Calculated properties

ScW₂B₄ (space group Immm) by PET-OMAD-S (machine-learned potential) -> shear modulus (Hill average) 181.7 GPa, Young's modulus (Hill average) 441.9 GPa, Poisson's ratio (Hill average) 0.216, longitudinal speed of sound in a polycrystal 6.765 km/s, transverse speed of sound in a polycrystal 4.070 km/s, elastic Debye temperature 624.9 K
Li₃YAs₂ (space group P3̄m1) by mBEEF -> volume 17.2 Å³/atom
MgCeSn (space group I4/mmm), ε_biax = +3% in the (100) plane by PET-OMat-S (machine-learned potential) -> energy relative to the unstrained cell 12.55 meV/atom, mean in-plane stress, positive in tension 2.223 GPa
In2GaAlSb2As2 (space group P1) by DFT-LDA (remark: doubtful: it includes the strain energy of another functional's geometry) -> energy of mixing from In2GaAlAs4 and In2GaAlSb4 in the I-4 structure 11.09 meV/atom
rutile GeO₂ by vdW-DF-C09 -> theoretical band gap 0.83 eV; vs expt.: band gap 4.68 eV (rutile, 10 K, optical absorption)
SrPtTeO₆ (space group P312) by MACE-MPA-0 (machine-learned potential) -> lowest optical phonon at the zone centre (negative if imaginary) 113.7 cm⁻¹
CdHg₂SeTe₂ (space group I4̄m2) by r²SCAN -> lowest optical phonon at the zone centre (negative if imaginary) 21.00 cm⁻¹
CaAuB (space group P-6m2) by LDA (VWN) -> theoretical band gap 0.00 eV
half-Heusler TaIrGe, ε_biax = +2% in the (110) plane by r²SCAN -> energy relative to the unstrained cell 15.07 meV/atom, mean in-plane stress, positive in tension 6.543 GPa
SrGeF₆ (space group Fm3̄m) by r²SCAN+rVV10+SOC -> formation energy -3.31 eV/atom
MgGa3O (space group Pm-3m) by HSE -> lowest optical phonon at the zone centre (negative if imaginary) -251.8 cm⁻¹
AlSF (space group P4/nmm) by vdW-DF-cx -> volume 13.1 Å³/atom